Q: What does DFT (PBEsol) give for BN [F-43m] (-1% biaxial strain in the (110) plane)?
A: The me* is 0.38 m0.

Q: What does AM05 give for K2PdC2 [#164] (uniaxial [0001] strain of +1.5%)?
A: The me* is 0.40 m0.

Q: What does r2SCAN meta-GGA give for KTcS4 [#88]?
A: The me* is 1.16 m0.

Task: estimate the DFT-LDA result for wurtzite ZnS [P63mc].
Answer: me* 0.17 m0
As measured, it has an electron mass of 0.28 m_e (experimental value quoted from Madelung's 1992 compilation).

Task: estimate the DFT (PBEsol) result for rock-salt CaO [Fm-3m] (-0.8% uniaxial strain along [111]).
Answer: me* 0.55 m0
Measurements on unstrained CaO (phase not stated) find an electron mass of 0.68 m_e (700 to 800 K, polaron, Hall mobility).

Task: estimate the GFN1-xTB (tight binding) result for wurtzite SiGe [P63mc] (-1.6% biaxial strain in the (0001) plane).
Answer: me* 0.25 m0

Q: What does r2SCAN meta-GGA give for Li2ZrN2 [#164] (-0.8% (0001) biaxial strain)?
A: The me* is 0.73 m0.

Q: What does DFT (PBEsol) give for Al3P2Sb [I-4m2] (+1.6% biaxial strain in the (001) plane)?
A: The me* is 0.34 m0.

Q: What does AM05 give for wurtzite AlN?
A: The me* is 0.30 m0.

Q: What does DFT (PBE) give for zinc-blende InP [#216]?
A: The me* is 0.04 m0.
Experiment gives InP (F-43m) an electron mass of 0.078 m_e (298 K).

Q: What does GLLB-SC give for CaMg2Sb2 [P-3m1] (at 3 GPa)?
A: The me* is 0.33 m0.

Task: estimate the PBEsol+SOC result for ZrSiC2 [#160] (uniaxial [0001] strain of +2.25%).
Answer: me* 0.49 m0

Q: What does AM05 give for ScAgO2 [#194]?
A: The me* is 0.57 m0.

Task: estimate the r2SCAN meta-GGA result for zinc-blende AlP [F-43m] (at 1.5 GPa).
Answer: me* 0.32 m0

Task: estimate the rSCAN result for ScInN2 [#115] (-1% (001) biaxial strain).
Answer: me* 0.28 m0

Task: estimate the GLLB-SC result for ScAlN2 [#156] (at the lattice parameters of GaAlN2).
Answer: me* 0.85 m0

Q: What does DFT (PBE) give for InAl2Sb3 [I-4m2]?
A: The me* is 0.04 m0.

Q: What does DFT (PBEsol) give for CuAu-ordered InGaP2 [P-4m2]?
A: The me* is 0.08 m0.
As measured, InGaP2 (alloy, F-43m) has an electron mass of 0.092 m_e (film, optically detected cyclotron resonance).

Task: estimate the revPBE result for SbCuS2 [#156].
Answer: me* 0.16 m0

Q: What does r2SCAN meta-GGA give for PbZnS2 [#115]?
A: The me* is 0.36 m0.

Task: estimate the DFT (PBE) result for gamma-CuI [F-43m].
Answer: me* 0.15 m0
In the lab, it shows an electron mass of 0.33 m_e (weighted average over directions).

Q: What does DFT (PBEsol) give for zinc-blende BP [F-43m]?
A: The me* is 0.31 m0.
Experiment gives it an electron mass of 0.67 m_e (zincblende, 300 K).

Q: What does LAK give for Li2CaPbO4 [#121]?
A: The me* is 0.59 m0.

Q: What does DFT (PBEsol) give for rock-salt SrO [Fm-3m]?
A: The me* is 0.50 m0.
Experiment gives SrO (Fm-3m) an electron mass of 0.77 m_e (polaron, Hall mobility).

Task: estimate the r2SCAN meta-GGA result for Ga2AlNAs2 [#119].
Answer: me* 0.07 m0

Task: estimate the DFT (PBEsol) result for GaAl3Sb4 [#115] (remark: doubtful).
Answer: me* 0.14 m0

Task: estimate the r2SCAN meta-GGA result for PbHCl [#129] (at the lattice parameters of PbFCl).
Answer: me* 0.30 m0

Q: What does DFT (PBE) give for GaAlN2 [#160]?
A: The me* is 0.21 m0.

Task: estimate the rSCAN result for TiSiC2 [#115] (-1% (110) biaxial strain).
Answer: me* 0.52 m0

Task: estimate the r²SCAN+D4 result for InAlPAs [#25] (under biaxial strain of -1.5% in the (001) plane, other dimensions fixed).
Answer: me* 0.30 m0

Task: estimate the RPBE result for GeC [#166] (uniaxial [0001] strain of -1.2%).
Answer: me* 0.33 m0

Q: What does r2SCAN meta-GGA give for LiPN2 [I-42d] (at 15 GPa)?
A: The me* is 0.42 m0.